Calculated properties

InGa3Te2Se2 in R3m by DD-r2SCANH+SOC -> theoretical smallest direct gap 0.937 eV
LiLaTe2 in P3m1, on the lattice of LiYTe2 by HSE06 -> theoretical smallest direct gap 2.261 eV
Sr3BaS4 in Cmmm by HSE06 -> theoretical smallest direct gap 3.316 eV
fergusonite LaNbO4 in C2/c by TASK -> theoretical smallest direct gap 4.871 eV [experiment: band gap = 4.35 eV (monoclinic fergusonite, powder, UV-vis diffuse reflectance)]
Sr4TeSe3 in R-3m by AM05 -> theoretical smallest direct gap 2.312 eV
CdSb2 in Pna21 by HSE06 -> theoretical smallest direct gap 1.181 eV
ScNaF4 in P4/mmm by HSE06 -> theoretical smallest direct gap 7.942 eV
CaSe in P63/mmc by LDA -> theoretical smallest direct gap 2.178 eV [experiment: CaSe (phase not stated): smallest direct gap = 4.9 eV (2 K, at X)]
Pb2Zn3S2Se3 in R3m, on the lattice of Hg2Zn3S2Se3 by PBE0 -> theoretical smallest direct gap 2.441 eV
CsYTe2 in P-3m1 by TPSSh -> theoretical smallest direct gap 2.302 eV
ordered Mg0.4Zn0.6O in I4/mmm, +2% (001) biaxial strain by HSE06 -> theoretical smallest direct gap 4.313 eV [experiment: Mg0.4Zn0.6O (alloy, wurtzite, P63mc): optical gap = 4.35 eV (film, 298 K, approximate, excitonic absorption edge, barrier layers, optical transmittance)]
Pb7Se6Te in R3m by PBEsol -> theoretical smallest direct gap 0.912 eV